{"formula": "1T-NbSe2", "sg": "P-3m1", "xc": "LDA", "volume [Å³ per atom]": 20.5, "experiment": "NbSe2 (P-6m2): volume 22.24 Å³/atom (diffraction)"}
{"formula": "MgPb3S2SeTe", "sg": "I4mm, tetragonal", "case": "+1.6% uniaxial strain along [110]", "xc": "MS1", "onset of strong absorption (10 per μm) [eV]": 1.610, "reflectance at 589 nm [%]": 46.43, "refractive index at 589 nm": 4.661, "extinction coefficient at 589 nm": 1.661, "refractive index at 193 nm": 1.264, "extinction coefficient at 193 nm": 1.820}